Computed values

Q: What does BEEF-vdW give for alpha-TeO2 (P41212)?
A: The formation energy is -1.00 eV/atom.
When TeO2 (P41212) is measured, the formation enthalpy is -322.6 kJ/mol (298 K).

Q: What does revPBE give for CaTaO2N (#26)?
A: The formation energy is -2.23 eV/atom.

Q: What does DFT (PBEsol) give for Li2BeF4 (#148)?
A: The formation energy is -3.10 eV/atom.
Experimentally, it has a formation enthalpy of -543.4 kcal/mol (298 K).

Task: estimate the hybrid DFT (HSE06) result for InPS4 (#82).
Answer: formation energy -0.45 eV/atom

Task: estimate the DFT (PBEsol) result for GdAg2 (#139).
Answer: formation energy -0.29 eV/atom

Task: estimate the PET-OMATPES (a learned potential that was trained on r²SCAN), at its own relaxed structure and not DFT's result for normal spinel MgAl2O4.
Answer: formation energy -3.27 eV/atom
In experiments on MgAl2O4 (Fd-3m), the formation enthalpy is -2299.1 kJ/mol (298.15 K, oxide melt solution calorimetry).

Q: What does BLYP give for B2 PdIn?
A: The formation energy is -0.38 eV/atom.
Experiment gives it a formation enthalpy of -122.8 kJ/mol (powder, 320 K, liquid-tin solution calorimetry).

Task: estimate the MACE-MPA-0 (a learned potential that was trained on PBE), at its own relaxed structure and not DFT's result for L21 Ru2TiGe.
Answer: formation energy -0.70 eV/atom

Task: estimate the SCAN result for CdI2-type TiCl2.
Answer: formation energy -1.82 eV/atom
In the lab, TiCl2 (P-3m1) shows a formation enthalpy of -123 kcal/mol (298 K).

Task: estimate the revPBE+D3 result for Sm2Ti2O5S2 (I4/mmm).
Answer: formation energy -2.87 eV/atom

Q: What does LAK give for AlB2-type NbB2 (P6/mmm)?
A: The formation energy is -0.75 eV/atom.
As measured, NbB2 (P6/mmm) has a formation enthalpy of -251 kJ/mol.

Q: What does r²SCAN+rVV10, corrected for spin-orbit coupling give for KSb (#14)?
A: The formation energy is -0.57 eV/atom.
When it is measured, the formation enthalpy is -83 kJ/mol (298 K, thermochemical tables).

Q: What does MS2 give for CoGa3 (#136)?
A: The formation energy is -0.23 eV/atom.
Measurements on CoGa3 (P42/mnm) find a formation enthalpy of -0.3047 eV/atom (powder, 298 K, direct synthesis calorimetry).

Q: What does DFT (PBE) give for hemimorphite (Zn4Si2O7(OH)2·H2O)?
A: The formation energy is -1.72 eV/atom.
As measured, it has a formation enthalpy of -3865 kJ/mol for Zn4Si2H4O10 (298.15 K, melt solution calorimetry).

Task: estimate the DFT (PBE) result for V2CAs (#194).
Answer: formation energy -0.55 eV/atom

Task: estimate the HSEsol result for D019 YAl3 (#194).
Answer: formation energy -0.50 eV/atom
Measurements on it find a formation enthalpy of -185.6 kJ/mol, or -0.4809 eV/atom (Calvet calorimetry).

Task: estimate the DFT (LDA) result for 2MC-Sb5O7I.
Answer: formation energy -1.42 eV/atom

Task: estimate the hybrid DFT (HSE06) result for beta-AgI.
Answer: formation energy -0.42 eV/atom
In the lab, it shows a formation enthalpy of -61.8 kJ/mol (iodargyrite, 298 K).

Task: estimate the DFT (r2SCAN) result for B1 RbBr.
Answer: formation energy -1.99 eV/atom
Experimentally, it has a formation enthalpy of -389.2 kJ/mol (298 K, thermochemical table).

Task: estimate the BLYP result for cubic RbCaF3.
Answer: formation energy -3.59 eV/atom

Task: estimate the vdW-DF2 result for CoP (#62).
Answer: formation energy -0.30 eV/atom
Experiment gives it a formation enthalpy of -35 kcal/mol (298 K).

Task: estimate the optB86b-vdW result for CsTa3O6(SeO3)2 (#164).
Answer: formation energy -2.27 eV/atom

Task: estimate the rev-vdW-DF2 result for K2Mg(CO3)2 (#166).
Answer: formation energy -2.03 eV/atom

Task: estimate the HSEsol result for Mg7Si4O14(OH)2 (C2).
Answer: formation energy -2.79 eV/atom